DFT (LDA) predicts that a (100)-oriented surface of AgCu$_2$Ni in I4/mmm (5.6 Å thick) (remark: doubtful: it includes the strain energy of another functional's geometry) has a surface energy of 1.9 J/m2.
DFT (PBEsol) predicts that a neutral Ga-on-Zn antisite (GaZn) in GaLiSe$_4$Zn$_2$ in I$\bar{4}$2m (40 atoms per supercell, pure elements as reference) has a formation energy of 1.2 eV.
optPBE-vdW gives Sb substituting for Se (site 1 of 9) in Hf3Zr2SSe9 in P3m1 (1 in 36) (remark: doubtful: the moment doesn't fit the electron count, so bands are partly filled on this k-mesh) a net spin moment of the cell of 0.569 μB and a largest spin moment on one atom of 0.111 μB.
PET-OMat-S (machine-learned potential) gives a (11$\bar{2}$0)-oriented surface of AlC$_2$V$_4$Zn in P$\bar{6}$m2 (7.2 Å thick) a surface energy of 2.7 J/m2.
LDA (VWN) gives a (110)-oriented surface of AlCoMnPt in F$\bar{4}$3m (6.3 Å thick) (remark: doubtful) a spin polarisation near the Fermi level of -14.92 %.
DFT (PBEsol) gives a (100)-oriented surface of Ag$_3$Sn in Imm2 (9.4 Å thick) a surface energy of 0.8 J/m2.
PBEsol+DMFT predicts that Ti replacing Cr (TiCr) in Cr$_4$MgMnSe$_8$ in I$\bar{4}$m2 (1-in-8 replacement) has a largest lasting moment of a d shell in the paramagnet of 4.752 μB and a largest instantaneous moment of a d shell of 4.780 μB.
HISS predicts that the (100) surface of Mg4AgCu in I422 (9.7 Å film) (remark: doubtful: it includes the strain energy of another functional's geometry) has a surface energy of 1.0 J/m2.
DFT (r2SCAN) gives TaNb2MoAs4 in P1 a density of states within about 0.4 eV of the Fermi level of 0.381 states/eV per atom, a shear modulus (Hill average) of 102.4 GPa, a Young's modulus (Hill average) of 258.5 GPa, an energy of mixing from NbMoAs2 and TaNbAs2 in the Pc structure of 2.096 meV/atom, a Poisson's ratio (Hill average) of 0.262 and a longitudinal speed of sound in a polycrystal of 5.864 km/s.
SCAN+rVV10 gives VCrPt6 in P4/mmm (remark: doubtful: it includes the strain energy of another functional's geometry) an energy of mixing from VPt3 and CrPt3 in the Pm-3m structure of -17.93 meV/atom.
In the lab, undoped Li3O4Ta (C2/c) shows a smallest direct gap of 4.85 eV (diffuse reflectance). vdW-DF2 predicts that Ge replacing Ta (GeTa) in β-Li$_3$O$_4$Ta in C2/c (1-in-4 replacement) has a calculated widest gap near the Fermi level of 3.775 eV and a calculated gap between filled and empty levels of 0.390 eV.
MS-PBEl predicts that Ga substituting for Zn in Mg2HgZnTe4 in P-4m2 (1 in 4) (remark: doubtful: the moment doesn't fit the electron count, so bands are partly filled on this k-mesh) has a net spin moment of the cell of 0.500 μB and a largest spin moment on one atom of 0.124 μB.
DFT (r2SCAN) predicts that AsC$_2$Hf$_4$Te in P$\bar{6}$m2 has a formation energy of -1.1 eV/atom.
DFT (r2SCAN) predicts that a neutral Ta-on-Na antisite (TaNa) in Bi$_2$NaO$_6$Ta in R3 (40 atoms per supercell, pure elements as reference) (remark: doubtful) has a formation energy of 1.5 eV.
hybrid DFT (HSE06) gives Cl replacing O (ClO) in Ba$_2$MoO$_6$Ti in I4/mmm (1-in-18 replacement) (remark: doubtful: the cells may differ in a second way, such as a distortion that only some of them made, so their differences needn't come from the stated change) a density of states within about 0.4 eV of the Fermi level of 0.162 states/eV per atom.
DFT (r2SCAN) gives MnP-type NiSi a density of states within about 0.2 eV of the Fermi level of 0.265 states/eV per atom.
HSEsol gives Pd$_6$SbZr in P4/mmm a density of states within about 0.4 eV of the Fermi level of 0.334 states/eV per atom.
hybrid DFT (HSE06) predicts that a neutral Sb-on-In antisite (site 3 of 3) in In3AlPSb3 in Pmm2 (32-atom cell, from the pure elements) (remark: doubtful: it includes the strain energy of another functional's geometry) has a formation energy of 2.0 eV.
DFT (PBEsol) predicts that a neutral vacancy on the P sublattice (VP) (site 1 of 2) in ordered GaP$_{0.75}$Sb$_{0.25}$ in I$\bar{4}$2m (calculated in a cell of 32 atoms) (remark: doubtful) has a net spin moment of the cell of 0.329 μB and a largest spin moment on one atom of 0.035 μB.
HISS predicts that a (110)-oriented surface of MgRh$_2$W in P4/mmm (8.1 Å thick) has a calculated band gap of 0.0 eV.
Experiment gives Nb2O5 (phase not stated) an electron affinity of 4.33 eV. N12 gives a (010)-oriented surface of R-Nb$_2$O$_5$ (9.6 Å thick) an electron affinity of 4.1 eV.
rev-vdW-DF2 gives a substitutional Au atom (AuIn) in body-centered tetragonal In (1-in-32 replacement) a density of states within about 0.4 eV of the Fermi level of 0.429 states/eV per atom.
HSE12s predicts that a neutral C vacancy in Si5C in Cmc21 (60-atom cell) (remark: doubtful: the average over energy may be far from the value at the Fermi level itself, and can even change the other way) has a density of states within about 0.4 eV of the Fermi level of 0.032 states/eV per atom.
HSEsol predicts that a (010)-oriented surface of Ir$_5$Pt in Cmmm (11.6 Å thick) has a calculated band gap of 0.0 eV.
Experimentally, Au (phase not stated) has a work function of 5.1 eV (measured in UHV). DFT (r2SCAN) predicts that a (0001)-oriented surface of Au in R$\bar{3}$m (21.4 Å thick) (remark: doubtful) has a work function of 5.2 eV.
hybrid DFT (HSE06) predicts that B$_4$Mn in Pnnm has a net magnetic moment of 0.1 μB/atom.
DFT (LDA) predicts that neutral interstitial Cu (Cu$_{\mathrm{i}}$) in Ge$_3$P$_4$ in P$\bar{4}$3m (28-site supercell, μ_Ge at the Ge-rich limit) (remark: doubtful: it includes the strain energy of another functional's geometry) has a formation energy of -1.0 eV.
WC gives oP10-B$_4$Cr (remark: doubtful: it includes the strain energy of another functional's geometry) a formation energy of -0.3 eV/atom.
GW (G₀W₀@HSE06) predicts that ordered Ga$_{0.5}$Al$_{0.5}$Sb in I$\bar{4}$2d has a calculated widest gap near the Fermi level of 1.321 eV and a calculated gap between filled and empty levels of 1.321 eV.
SevenNet-0 (machine-learned potential) predicts that CaORu$_2$S$_5$ in Cm has a shear modulus (Hill average) of 26.20 GPa, a Young's modulus (Hill average) of 70.66 GPa, a highest zone-centre vibration of the computed cell of 547.4 cm⁻¹, a Poisson's ratio (Hill average) of 0.348, a longitudinal speed of sound in a polycrystal of 5.092 km/s and a transverse speed of sound in a polycrystal of 2.457 km/s.
DFT (PBEsol) gives the (010) surface of CdZnS2 in Cm (7.9 Å film) an electron affinity of 4.0 eV.
DFT (PBEsol) gives Al$_2$Co$_6$Fe$_3$In in Immm a formation energy of -0.2 eV/atom.